At the TM level, orthorhombic Fe11Si (iron silicide) (space group Cmmm, orthorhombic) (under an applied pressure of 9 GPa) shows a computed band gap of 0.00 eV.

According to SCAN, cubic ZrCu4Zn intermetallic (space group F-43m, cubic) has a computed band gap of 0.00 eV.

According to HISS, cubic Ti6NiIn intermetallic (space group Pm-3, cubic) (under an applied pressure of 1.5 GPa) has a computed band gap of 0.00 eV.

According to WC, tetragonal Cu5GaAl4 intermetallic (space group P4/mmm, tetragonal) has a computed band gap of 0.00 eV.

According to DFT (r2SCAN), hexagonal DyZnSi (dysprosium zinc silicide) (space group P-6m2, hexagonal) has a computed band gap of 0.00 eV.

At the HSE06+D3(BJ) level, trigonal S2Se2Te2W3 (space group P3m1, trigonal) (-2% biaxial strain parallel to (0001)) shows a computed band gap of 0.33 eV.

At the DD-r²SCANH level, NbSeBr2 (space group C2) shows a computed band gap of 1.94 eV.

At the hybrid DFT (HSE06) level, monoclinic CHgN2 (space group P21/c, monoclinic) (-1.5% biaxial strain parallel to (001)) shows a computed band gap of 3.08 eV.

According to DFT (PBEsol), cubic ZnO (zinc oxide) (space group F-43m, cubic) ([110]–[001] shear strain: +2.25%) has a computed band gap of 0.57 eV. Experiment gives unstrained ZnO (zinc blende, F-43m) a band gap of 3.27 eV.

According to HISS, orthorhombic Ge5In2Sn3Sr4Zn6 (space group Fmm2, orthorhombic) (-1.5% biaxial strain parallel to (001)) has a computed band gap of 0.00 eV.

According to hybrid DFT (HSE06), cubic PuBi intermetallic (space group Fm-3m, cubic) has a computed band gap of 0.00 eV.

At the vdW-DF3-opt1 level, rock-salt LaS (space group Fm-3m) shows a computed band gap of 0.00 eV. In the lab, it shows a band gap of 0 eV (a metal, no gap).